{"compound": "rhombohedral ScTiN2", "space_group": "R-3m, no. 166", "method": "DFT (r2SCAN)", "formation energy [eV/atom]": -2.0}
{"compound": "trigonal Li4Al3NbO8", "space_group": "P3m1, no. 156", "method": "DFT (r2SCAN)", "volume [Å³/atom]": 9}
{"compound": "rhombohedral NaInSe2", "space_group": "R-3m, no. 166", "measured": "volume 23.79 Å³/atom (diffraction)", "method": "r2SCAN+rVV10", "volume [Å³/atom]": 24}
{"compound": "trigonal Y2TaC2(01-14) slab", "space_group": "P-3m1, no. 164", "method": "r2SCAN+D4", "work function [eV]": 3.4}
{"compound": "orthorhombic Sc2W3O12", "space_group": "Pbcn, no. 60", "method": "DFT (r2SCAN)", "magnetic moment [μB/atom]": 0.0}
{"compound": "tetragonal HfZn2Al(221) slab", "space_group": "P4/mmm, no. 123", "method": "DFT-PBEsol", "surface energy [J/m2]": 2.0}
{"compound": "monoclinic Ca2VO4(O2)", "space_group": "P21/c, no. 14", "method": "r2SCAN+U", "calculated band gap [eV]": 1.2}
{"compound": "orthorhombic SnBrF(019) slab", "space_group": "Pnma, no. 62", "method": "DFT (r2SCAN)", "surface energy [J/m2]": 0.1}